Experimentally, CuBi (Pmma) has a = 5.189, b = 4.231, c = 7.867 Å (orthorhombic, Co2InTb type, 100 K, Pmma setting, synchrotron powder XRD, on the paper's own axes). According to r2SCAN+D3(BJ), CuBi (Pmma) has a lattice constant a of 5.113 Å, a lattice constant b of 4.203 Å, a lattice constant c of 7.982 Å, a density of 10.55 g/cm³, a mean distance to the nearest neighbour of 2.639 Å and a mean spacing of the layers of 7.982 Å.

At the SCAN+rVV10 level, CsK2At3 (P-3m1) (remark: doubtful: it includes the strain energy of another functional's geometry) shows an energy of formation of -1.66 eV/atom.

According to PBEsol+DMFT, TaVWMo intermetallic (#65) has a largest lasting moment of a d shell in the paramagnet of 0.129 μB, a largest instantaneous moment of a d shell of 1.799 μB and a mass enhancement of the quasiparticles of 1.096.

According to hybrid DFT (HSE06), the (100) surface of FePtCu2 intermetallic (#119) (5.5-Å-thick slab) has a work function of 4.49 eV.

At the DFT (r2SCAN) level, a neutral vacancy on the Mg sublattice in MgTiPt6 intermetallic (#123) (vs. pure elements, 32 atoms/cell) shows a defect formation energy of 3.38 eV.

According to HISS, the (101) surface of Pd5Ni intermetallic (#123) (5.3-Å-thick slab) has a calculated band gap of 0.00 eV.

According to rev-vdW-DF2+SOC, the (110) surface of SrV3O8 (C2/m) (4.7 Å film) has an electron affinity of 5.57 eV.

At the DFT (r2SCAN) level, the neutral O self-interstitial in TiCdTeO6 (#149) (vs. pure elements, 27 atoms/cell) shows a defect formation energy of 1.93 eV.

At the MACE-MPA-0 (machine-learned potential) level, Cr5Co intermetallic (#65) shows a volume of 11.6 Å³/atom.

According to PET-OMat-S (machine-learned potential), the (100) surface of NbMo4 intermetallic (#87) (3.5-Å-thick slab) has a surface energy of 2.81 J/m2.

At the r2SCAN+rVV10 level, the (110) surface of FeSi2 (Fm-3m) (3.8 Å film) (remark: doubtful: it includes the strain energy of another functional's geometry) shows a surface energy of 1.80 J/m2.

At the r2SCAN+SOC level, the (100) surface of In2PSb (Ima2) (10.9 Å film) (remark: doubtful: it includes the strain energy of another functional's geometry) shows a surface energy of 0.49 J/m2.

According to DFT-PBEsol, the (10-10) surface of lithium thallium titanium chloride LiTl2TiCl6 (#148) (6.0-Å-thick slab) has a density of states within about 0.2 eV of the Fermi level of 0.524 states/eV per atom, a spin polarisation near the Fermi level of 100 % and a largest spin moment on one atom of 0.896 μB.

According to PET-OMat-S (machine-learned potential), Pd5Ag2 intermetallic (#15) has an energy of formation of -0.02 eV/atom.

According to r2SCAN+rVV10, a neutral vacancy on the Co sublattice in Fe2Co intermetallic (#139) (27 atoms per supercell) has a density of states within about 0.4 eV of the Fermi level of 0.393 states/eV per atom, a spin polarisation near the Fermi level of -33.94 %, a net spin moment of the cell of 65.54 μB and a largest spin moment on one atom of 3.039 μB.

According to SevenNet-l3i5 (machine-learned potential), La4AgAu3 intermetallic (#6) has a bulk modulus of 57 GPa.

According to hybrid DFT (HSE06), TaSn2 intermetallic (#140) has a density of states within about 0.4 eV of the Fermi level of 0.459 states/eV per atom.

In experiments on undoped ZnSnO3 (R-3), the band gap is 3.7 eV (powder, optical absorption). At the DD-r2SCANH level, the neutral F interstitial in ZnSnO3 (zinc metastannate) (#155) (40 atoms per supercell) (remark: doubtful: the k-mesh, or the interpolation on it, may be too coarse) shows a calculated widest gap near the Fermi level of 3.116 eV.

At the r2SCAN+rVV10 level, a Cr atom occupying a Ge lattice site in InCuGeO4 (#9) (sublattice concentration 1/4) shows a net spin moment of the cell of 2 μB.

At the DFT (r2SCAN) level, the (110) surface of Ti5TaCo4 intermetallic (#123) (8.3-Å-thick slab) (remark: doubtful) shows a work function of 4.15 eV.

According to DFT (r2SCAN), Mg9In2Al intermetallic (#123) has a density of states within about 0.4 eV of the Fermi level of 0.382 states/eV per atom.

According to DFT (r2SCAN), a neutral N-on-P antisite defect (next to 4 Al) in Al2In2NP3 (#156) (vs. pure elements, 32 atoms/cell) has a defect formation energy of 0.27 eV.

According to r2SCAN+D3(BJ), the (100) surface of calcium tin sulfide Ca2SnS4 (#55) (10.6-Å-thick slab) has a surface energy of 1.09 J/m2.

At the GAM level, a S atom occupying a Te lattice site in hafnium telluride Hf3Te (#1) (sublattice concentration 1/8) shows a density of states within about 0.4 eV of the Fermi level of 0.653 states/eV per atom.